DFT results

ordered Ga0.5Al0.5BN2 (space group No. 6) (biaxially strained by -3% in the (010) plane) was studied in LAK, where its calculated minimum direct energy gap equals 5.032 eV.
La2AuAg3 (space group Pmm2) (at 2 GPa) was studied in r²SCAN, where its longest La bond length in the first coordination shell equals 3.621 Å and its volumetric strain equals -3.199 %.
YSbO4 (space group No. 88) was studied in r²SCAN, where its cell volume per atom equals 12.6 A^3/atom.
HfScRh2Cu2Si4 (space group No. 21) was studied in PBEsol, where its ΔEf equals -0.75 eV per atom.
Within LDA, AgHS (space group No. 39) (remark: doubtful: it relaxed to a cell whose proportions differ from the given one's by over 8%; without LO-TO splitting) is found to have a highest optical phonon frequency at Γ of 2108 cm-1.
HfFeNiSi2 (space group No. 119) was studied in r²SCAN (remark: without LO-TO splitting), where its highest optical phonon frequency at Γ equals 534 cm-1.
Within r²SCAN, ordered Mg0.75Zn0.25Se0.5Te0.5 (space group No. 160) is found to have a lowest optical phonon frequency at Γ (imaginary shown as negative) of 35.25 cm-1.
BaMoN2 (space group No. 129) was studied in MS-B86bl, where its density of electronic states g(E) within roughly 0.2 eV on either side of the Fermi level equals 0.935 states/eV per atom.
LaFClI (space group R3m) (+1.5% biaxial strain in the (0001) plane) was studied in HSE06+D3, where its lattice constant a equals 4.289 Å, its unit-cell parameter c equals 21.78 Å, its theoretical density equals 4.598 g cm⁻³, its mean nearest-neighbor separation equals 2.817 Å, its shortest Cl nearest-neighbour distance equals 2.979 Å and its longest Cl bond length in the first coordination shell equals 2.985 Å.
Within r²SCAN, greenockite (cadmium sulphide) (-2% [0001] uniaxial strain) (remark: without LO-TO splitting) is found to have a highest optical phonon frequency at Γ of 298 cm-1. Experimentally, CdS (F-43m) has a highest zone-centre phonon of 246 cm⁻¹ (film, 4.1 nm, 100 K, in situ resonant Raman).
AgAlSiSe4 (space group No. 82) (-1% [001] uniaxial strain) was studied in PBEsol, where its cell volume per atom equals 23.7 A^3/atom.
Within PBEsol, LaYZn2In2 (space group No. 164) is found to have a B0 of 67 GPa.
Within PBEsol, strontium zinc oxide (space group No. 62) (under 4 GPa) is found to have a cell volume per atom of 13.0 A^3/atom. Measurements on SrZnO2 (Pnma) at ambient pressure find a volume of 13.90 Å³/atom (diffraction).
Within AM05, barium phosphide (space group No. 164) is found to have a calculated VBM–CBM gap of 0.20 eV.
Au3TaS3Te (space group No. 160) was studied in PET-MAD-S 1.6 (machine-learned potential), where its B0 equals 39 GPa.
Within SevenNet-l3i5 (machine-learned potential), Heusler MnCo2Sn (+1.5% [110] uniaxial strain) is found to have a strain energy per atom of 0.670 meV per atom and a tension-positive uniaxial stress of 1.130 GPa.